Computed values

According to r2SCAN+rVV10, the VBaKS₄ (001) surface (space group Pnma, No. 62) has a surface energy σ of 0.36 J/m2.
According to r2SCAN, Mo₂Nb₂Ta (space group I4/mmm, No. 139) has a formation energy per atom of -0.15 eV/atom.
At the HSE06 level, In2AlP3 (space group Imm2) shows a total magnetic moment per atom of 0.00 μB/atom.
According to G₀W₀@r2SCAN, ZnBa₂O₃ (space group C2/c, No. 15) (start: r²SCAN) has a lowest direct r2SCAN+G0W0 bandgap of 4.89 eV and an offset of the smallest direct gap above the band gap in G0W0 starting from r2SCAN of 0.00 eV.
At the r2SCAN level, Y₃BBr₃ (space group I4₁32, No. 214) shows a total magnetic moment per atom of 0.00 μB/atom.
At the r2SCAN+rVV10 level, the RuDyCa₂O₆ (111) surface (space group C2/m, No. 12) (remark: about 0.8 eV less on a face of like energy; 4f levels left out) shows a semilocal EA of 4.22 eV and a depth of the valence band maximum below the vacuum level in semilocal DFT of 5.35 eV.
At the r2SCAN level, AlZn₂CuSe₄ (space group I4̄2m, No. 121) shows a density ρ of 5.03 g/cm³, a formation energy with respect to competing phases of 0 meV per atom and a cohesive energy of 3.37 eV/atom.
According to r2SCAN, the (10-11) surface of CaAgGe (space group P-62m) has a surface energy σ of 0.94 J/m2.
At the r2SCAN+rVV10 level, SnGaLiSe₄ (space group I4̄, No. 82) shows a calculated bandgap energy of 2.11 eV.
At the RPBE level, the (01-11) surface of Ba6Ru3O14 (space group P3) (remark: relaxed again to a c axis 11% longer than its try's) shows an Ead of H using RPBE of -0.54 eV.
At the an optimally tuned hybrid (PBE-based) level, CO (space group Pnma, No. 62) shows an excess of the minimum direct energy gap over Eg as predicted by the optimally tuned hybrid of 0.16 eV, a tuned short-range exact-exchange admixture of 55.8 % and a Wannier spread Ω of the orbital used for tuning of 1.39 Å².
At the r2SCAN level, Pt₈U (space group I4/mmm, No. 139) shows a total magnetic moment per atom of 0.00 μB/atom.
According to r2SCAN, Sn₂Rh₂Ca (space group P4/nmm, No. 129) has a G of 25 GPa and an E of 69 GPa.
According to r2SCAN, Sr2PdO3 (space group Immm) has a formation energy per atom of -2.28 eV/atom.
At the r2SCAN level, La2H4Se (space group P-3m1) shows a formation energy per atom of -1.05 eV/atom.
At the r2SCAN level, the (221) surface of Mn3Sn (space group Pm-3m) shows a work function of 4.02 eV.
At the r2SCAN, against HSE06's band edges level, an Al interstitial in K2NiF4-type Ca₂SiO₄ shows a donor depth below Ec of 1.58 eV, an acceptor ionization energy of 4.55 eV and an ionisation energy of the defect's deepest level with respect to the closer band edge of 1.65 eV.
According to r2SCAN, CaTiGeO5 (space group C2/c) has a density ρ of 4.12 g/cm³, a formation energy with respect to competing phases of -11 meV per atom and a cohesive energy of 5.94 eV/atom.
According to r2SCANh, Al₈AgLi₇Rb₁₆H₄₈ (space group C2/m, No. 12) has a calculated energy gap including spin-orbit interaction of 3.13 eV, a density ρ of 2.52 g/cm³ and a formation energy with respect to competing phases of 15 meV per atom.
According to PBEsol, Ti₂AsTe₂ (space group R3̄m, No. 166) has a formation energy per atom of -0.83 eV/atom.
According to HSE06, Sr2SiS4 (space group Pnma) has a calculated direct gap Eg^dir of 3.93 eV. In the lab, Sr2SiS4 (P21/m) shows an optical gap of 4.35 eV (roughly, the onset of absorption, at an unstated temperature, by diffuse reflectance, on a powder).
At the r2SCAN level, Cu₃SbSe₄ (space group Pmn2₁, No. 31) shows a density ρ of 5.77 g/cm³, a formation energy with respect to competing phases of 10 meV per atom, a cohesive energy of 3.26 eV/atom and a density of states at the Fermi level of 0.25 per eV per atom. As measured, Cu3SbSe4 (sphalerite) has a density of 6 g/cm³ (experimental).
According to r2SCAN, the W₃Ti (331) surface (space group Fm3̄m, No. 225) has a surface energy σ of 3.25 J/m2.
According to PBEsol, the Ga₃OsBa (210) surface (space group Pm3̄m, No. 221) has a surface energy σ of 1.26 J/m2.